DFT results

crystal, symmetry, theory, remark, calculated bandgap [eV], expt.
CsY2CuS4, Cmcm, an optimally tuned hybrid with spin-orbit coupling, -, 2.62, -
Li6CoCl8, "Fm-3m, No. 225", r2SCAN, -, 1.79, -
In2GeI8, "C2/m, No. 12", r2SCAN+rVV10, -, 1.79, -
BiSb3Se6, "Pmc21, No. 26", HSE06, -, 1.36, -
Ag2MnSiSe4, "Pmn21, No. 31", HSE06, -, 1.98, -
Nd2Zr2O7, "Fd-3m, No. 227", HSE06, 4f levels left out, 5.11, -
KIrS2, "R-3m, No. 166", HSE06, -, 2.33, -
hexagonal Y2O2S, P-3m1, GW (G₀W₀@r2SCAN), -, 4.85, band gap = 4.6 eV
Fe2Al3, "I4/mmm, No. 139", r2SCAN, -, 0.00, -
AgCd2AlSe4, "I-42m, No. 121", HSE06, -, 1.82, -
CsBa2Al2F11, I4/mmm, GW (G₀W₀@HSE06), -, 12.32, -
KNbS2, "P63/mmc, No. 194", HSE06, -, 1.29, -
(ClOF2)(AsF6), "Pna21, No. 33", HSE06, -, 5.83, -
Ba9Y2Si6O24, "R-3, No. 148", r2SCAN+rVV10, -, 5.31, -
Sc3Ga5O12, "Ia-3d, No. 230", G0W0 with spin-orbit coupling, -, 6.28, -
AuGaO2, "R-3m, No. 166", r2SCAN, -, 0.24, -